First-principles data

Crystal, Space group, Case, Method, Remark, Electron affinity [eV], experiment
GaB2P3, Imm2, "(100) surface, 10.1 Å film", N12, -, 4.48, -
InGa3Se3S, -, "v_Se (q = 0) (next to 1 Ga and 2 In) in a sheet, 32 atoms per supercell", HSEsol, doubtful, 4.09, -
TaMoSe4, -, two-dimensional (2D) nanosheet, r2SCAN, -, 5.25, -
K2SrCd2O4(010) surface, C2/m, slab thickness = 5.6 Å, r²SCAN+D3(BJ)-ATM, -, 2.12, -
In2Al2PAs3(11-20) surface, P3m1, slab thickness = 10.3 Å, r2SCAN, -, 3.75, -
ZnInNO(010) surface, Pmc21, slab thickness = 5.8 Å, TM, "doubtful: the cells may differ in a second way, such as a distortion that only some of them made, so their differences needn't come from the stated change", 4.50, -
Te2Se, -, "v_Te (q = 0) (6-fold site) in a sheet, 48 atoms per supercell", r2SCAN, doubtful, 4.84, -
Bi2Se2Te, -, "S_Se (3-fold site) in a sheet, x_S = 25%", r²SCAN+D4, doubtful, 4.37, -
Mg2Cd3SeTe4(11-20) surface, R3m, slab thickness = 6.8 Å, HSE12, -, 3.36, -
CdHg2Zn2S5, R3m, "(11-20) surface, 8.0 Å film", PBEsol, -, 4.48, -
MoTe2, P-6m2, "two-dimensional (2D) nanosheet, 1 layer thick", HSE06, -, 3.69, "MoTe2 (P63/mmc): electron affinity = 4.14 eV (film, 5.6 nm, UPS valence edge combined with the Tauc gap)"
Li2MgTiO4(100) surface, I-4m2, slab thickness = 4.0 Å, PBEsol, -, 2.14, -
lizardite-1T (Mg3H4Si2O9), -, "two-dimensional (2D) nanosheet, 2L", LDA, doubtful, 1.30, -
Cs2NaFeCl6 double perovskite, Fm-3m, "(110) surface, 10.9 Å film", r²SCAN+rVV10, -, 5.52, -
SiAsS, P-1, "sheet, 4 layers", revTPSS, doubtful: the cell may not be fully relaxed, 3.92, -
AgHS(110) surface, Ama2, slab thickness = 10.8 Å, TASK, -, 2.89, -
Si2CSn(100) surface, Fmm2, slab thickness = 9.2 Å, HISS, -, 4.00, -
MgLa2SiO6(100) surface, I4/m, slab thickness = 5.4 Å, r2SCAN, -, 1.70, -
Co2Ge3O8, C2/m, "(100) surface, 14.3 Å film", r²SCAN+rVV10, "doubtful: the cells may be in different spin or electronic states, so their differences needn't come from the stated change", 3.97, -
Mn2Ag2AlS6(010) surface, C2/m, slab thickness = 10.1 Å, r2SCAN, -, 5.30, -
Mg2CdZnSe4(010) surface, Cm, slab thickness = 8.3 Å, r²SCAN+D3(BJ), -, 3.59, -
CuAsTe3(100) surface, Cmc21, slab thickness = 8.5 Å, HSE06, -, 4.20, -
In4NP3(11-20) surface, P3m1, slab thickness = 10.0 Å, r2SCAN, -, 4.51, -
InAl4AsSb4(11-20) surface, R3m, slab thickness = 6.5 Å, MS1, -, 4.76, -
CuNiSbS3, P212121, "(010) surface, 11.1 Å film", r²SCAN+SOC, -, 5.04, -
fluorite-type RaF2(110) surface, -, slab thickness = 9.0 Å, r²SCAN+SOC, -, 0.59, -
In2Ga3P4As(010) surface, Cm, slab thickness = 6.0 Å, LDA, -, 4.95, -
TiGeO4(100) surface, I-4m2, slab thickness = 3.7 Å, PBEsol, -, 4.65, -
TeS2, C2, "two-dimensional (2D) nanosheet, 4L", HSE06+D3, -, 3.70, -
Y3ScC2Se2(11-20) surface, P3m1, slab thickness = 7.3 Å, r²SCAN+D3(BJ)-ATM, -, 2.50, -
Ag3PTe4(100) surface, Pmn21, slab thickness = 13.0 Å, r2SCAN, -, 3.96, -
CdZnS2, -, "thin film exposing the (110) face, ~10 Å thick ({21-30} of the parent hexagonal lattice)", HSE06, -, 3.76, -